Computed values

Mg6Rh5Au (Cmmm, no. 65) by r2SCAN -> volume 15 Å³/atom
BaPtTeO6 (P312, no. 149) by HSE06 -> volume 15 Å³/atom
ZrN (P63/mmc, no. 194) by r2SCAN -> volume 12 Å³/atom; vs observed: ZrN (Fm-3m): volume 11.99 Å³/atom (diffraction)
AgCuGaAlS4 (I-4, no. 82) by r2SCAN+rVV10 -> volume 20 Å³/atom
LiLaSi (P4/nmm, no. 129) by optB86b-vdW -> volume 22 Å³/atom
GdAg16Hg7GaGe7Te16Se16 (P2, no. 3) by r2SCAN+rVV10 -> volume 28 Å³/atom
Hg4Zr11N10 (P-3m1, no. 164) by r2SCAN -> volume 14 Å³/atom
GdAg11GaAs3Se16 (Cm, no. 8) by r2SCAN+rVV10 -> volume 25 Å³/atom
Pd2SbTe2 (P63/mmc) by r2SCAN -> volume 23 Å³/atom
Sr2CdIrO6 (P21/c) by r2SCAN -> volume 14 Å³/atom
KNa2As (Fm-3m, no. 225) by HSE06 -> volume 25 Å³/atom
CsYS2 (R-3m, no. 166) by r2SCAN+rVV10 -> volume 29 Å³/atom
NaLa12Sn2VO24 (P1, no. 1) by r2SCAN -> volume 17 Å³/atom
Ni2TiIn (Pmma, no. 51) by r2SCAN -> volume 14 Å³/atom
H3P5O9 (P-1, no. 2), no spin by r2SCAN -> volume 16 Å³/atom
Pt14PTe13 (R3, no. 146) by r2SCAN -> volume 23 Å³/atom
VMoO5 (Pnma, no. 62) by r2SCAN -> volume 13 Å³/atom; vs observed: VMoO5 (P4/n): volume 13.30 Å³/atom (diffraction)
Ag (C2/m, no. 12) by r2SCAN+rVV10 -> volume 17 Å³/atom; vs observed: Ag (Fm-3m): volume 16.87 Å³/atom (diffraction)
MnW4(NO)(N3)23 (P1, no. 1) by r2SCAN+rVV10 -> volume 14 Å³/atom
LiP3H2 (P6122, no. 178) by HSEsol -> volume 17 Å³/atom
ordered MgTe0.5Se0.5 (I-42d, no. 122) by r2SCAN+rVV10 -> volume 29 Å³/atom
HgZn3Si21P3 (P-3m1, no. 164) by r2SCAN+rVV10 -> volume 20 Å³/atom
Rb3LaIrO6 (R-3c) by r2SCAN -> volume 19 Å³/atom
Ni4OsPt10Zn (P4/mmm, no. 123) by r2SCAN -> volume 14 Å³/atom
orthorhombic KSCN by r2SCAN -> volume 21 Å³/atom; vs observed: volume 20.93 Å³/atom (diffraction)
BaLa2O4 (Cmc21, no. 36) by r2SCAN+rVV10 -> volume 18 Å³/atom
Tl8Ru8O27 (C2, no. 5) by r2SCAN+U -> volume 12 Å³/atom
Cu6Ge5O14(SO4) (P1, no. 1) by r2SCAN+U -> volume 17 Å³/atom
Ba7Ta8O24 (P-3m1) by r2SCAN -> volume 14 Å³/atom
TeSe3 (P3121, no. 152) by r2SCAN+rVV10 -> volume 29 Å³/atom
KTlTiO3 (Pbcm, no. 57) by r2SCAN -> volume 16 Å³/atom
PbBi22TcAs8Se24 (P1) by r2SCAN+rVV10 -> volume 30 Å³/atom